SevenNet-0+D3(BJ) (machine-learned potential) gives a neutral sulfur monovacancy (VS) (site 2 of 3) in alpha-Al2S3 (30-atom supercell, Al-rich conditions) a formation energy of 1.59 eV.
DFT-PBE predicts that the (100) surface of ZrO2 in P42/nmc (7.2 Å film) has an ionization energy of 6.03 eV.
DFT-PBE predicts that Ti9WGe6 in Amm2 has a density of states within about 0.4 eV of the Fermi level of 0.805 states/eV per atom.
HSEsol predicts that a (1 0 1)-oriented surface of SrBaH4 in P4/mmm (slab thickness = 7.1 Å) has a computed smallest direct gap of 2.880 eV.
DFT-r2SCAN predicts that a (0 1 0)-oriented surface of Ti2HfCN2 in Immm (slab thickness = 8.8 Å) has a computed band gap of 0.00 eV.
DFT (LDA) predicts that a (1 1 0)-oriented surface of TaC in F-43m (slab thickness = 6.8 Å) (remark: doubtful: the gap is so narrow that the bands may be crossed or inverted) has a computed smallest direct gap of 0.152 eV.
SevenNet-l3i5 (machine-learned potential) predicts that Hf2Ti2CN in Cmmm has a lowest optical phonon at the zone centre (negative if imaginary) of 32.62 cm⁻¹.
DFT-PBEsol gives neutral interstitial chromium (Cr_i) in Rb3Cr2Cl9 in P63/mmc (28-site supercell) a net spin moment of the cell of 18 μB and a largest spin moment on one atom of 3.521 μB.
HSE03 gives an atomically thin sheet of InGaSe2 in P-3m1 (2-layer) a computed band gap of 1.76 eV.
RPBE gives SiGeO4 in P21/c (remark: doubtful: it includes the strain energy of another functional's geometry) a formation energy of -1.53 eV per atom.
DFT-PBEsol gives the (11-20) surface of In3As2Sb in P3m1 (6.6 Å film) an electron affinity of 4.53 eV.
optB86b-vdW gives a (1 1 0)-oriented surface of InP (slab thickness = 12.6 Å) an ionization energy of 5.31 eV. Experiment gives it an ionisation energy of 5.85 eV ((110) face, photoemission).
DFT-PBE gives Be4SeS3 in P-43m a density of 2.886 g/cm³, a mean distance to the nearest neighbour of 2.136 Å, a lattice constant a of 4.953 Å, a mean distance from Se to its 4 nearest neighbours of 2.204 Å and a mean distance from S to its 4 nearest neighbours of 2.126 Å.
DFT-r2SCAN predicts that an atomically thin sheet of GeSb2Se2Te2 (remark: doubtful) has an electron affinity of 4.00 eV.
vdW-DF-cx gives an atomically thin sheet of VNbSe4 in P2/m (2-layer) a magnetic moment of 0.19 μB per atom.
DFT-HSE06 predicts that a (11-20)-oriented surface of Sn2SSe in R-3m (slab thickness = 4.1 Å) has a computed smallest direct gap of 2.032 eV.
DFT-PBE gives CdInGaSe4 in I-4 an elastic constant C33 of 42.21 GPa, an elastic constant C44 of 21.94 GPa, a highest zone-centre vibration of the computed cell of 235.5 cm⁻¹ and an energy of mixing from CdIn2Se4 and CdGa2Se4 in the I-4 structure of -0.148 meV/atom.
DFT-PBE gives a (11-20)-oriented surface of AlYO3 in P3m1 (slab thickness = 6.6 Å) (remark: doubtful: it includes the strain energy of another functional's geometry) a surface energy of 0.01 J/m².
HSEsol predicts that a (1 0 0)-oriented surface of Ag2Se in P212121 (slab thickness = 9.0 Å) has a computed smallest direct gap of 1.819 eV. In the lab, bulk Ag2Se (P212121) shows a band gap of 0.15 eV.
DFT-r2SCAN predicts that a neutral nitrogen monovacancy (VN) (site 1 of 6) in Ta5NbN6 in Pm (24-site supercell) has a density of states within about 0.4 eV of the Fermi level of 0.216 states/eV per atom.
DFT-PBEsol gives gallium at the iridium position (GaIr) in rutile-type IrO2 (12.5% Ga doping, +0.75% biaxial strain in the (001) plane) (remark: doubtful: the average over energy may be far from the value at the Fermi level itself, and can even change the other way) a density of states within about 0.4 eV of the Fermi level of 0.456 states/eV per atom.
PBE0@PBE predicts that a sheet of Sb2Se2Te in R3m (3 layers) (remark: doubtful: the step to a band edge, which was taken from another method's bands, may not hold here) has an electron affinity of 5.13 eV.
DFT-PBEsol predicts that the (001) surface of C54 TiSi2 in Fddd (8.5 Å film) has a surface energy of 2.16 J/m².
DFT-HSE06 gives cubic perovskite SrTaO3 a computed band gap of 0.00 eV.